* CaAl₂S₄ (R-3m): PBEsol+D3(BJ) (remark: without LO-TO splitting) top zone-centre optical mode 596 cm^-1
* In₃Ga₂Al₂P₇ (I-4m2): DFT-r2SCAN (remark: without LO-TO splitting) top zone-centre optical mode 451 cm^-1
* Zr3CuZn2 (P4/mmm): DFT-r2SCAN (remark: without LO-TO splitting) top zone-centre optical mode 191 cm^-1
* ilmenite-type NiTiO₃, +3% uniaxial deformation along [1-100]: rigid-ion Morse (force field) (remark: not the ground state; without LO-TO splitting) top zone-centre optical mode 795 cm^-1 [experimental value: unstrained NiTiO3 (R-3): highest zone-centre phonon = 705 cm⁻¹ (powder, Raman spectroscopy)]
* CsKH₂S₂ (Pm), under biaxial strain of -2% in the (100) plane: DFT-PBEsol (remark: without LO-TO splitting) top zone-centre optical mode 2567 cm^-1
* GaAl₂PN₂ (P3m1): DFT-PBEsol (remark: without LO-TO splitting) top zone-centre optical mode 652 cm^-1
* MoGeSi (P4/mmm): DFT-PBEsol (remark: without LO-TO splitting) top zone-centre optical mode 414 cm^-1
* Ga₂TaAsO₈ (Cmmm): r²SCAN+D3(BJ) (remark: without LO-TO splitting) top zone-centre optical mode 885 cm^-1
* Heusler VNi₂Ga: HSE12s (remark: without LO-TO splitting) top zone-centre optical mode 245 cm^-1
* AlBAs₂ (P-4m2), under biaxial strain of -2% in the (100) plane: DFT-PBEsol (remark: without LO-TO splitting) top zone-centre optical mode 633 cm^-1
* CrB-type NbB (Cmcm): SevenNet-0 (machine-learned potential) (remark: without LO-TO splitting) top zone-centre optical mode 582 cm^-1
* Mg2RuGa3 (R-3m), -3% biaxial strain in the (0001) plane, other dimensions held: DFT-PBEsol (remark: without LO-TO splitting) top zone-centre optical mode 353 cm^-1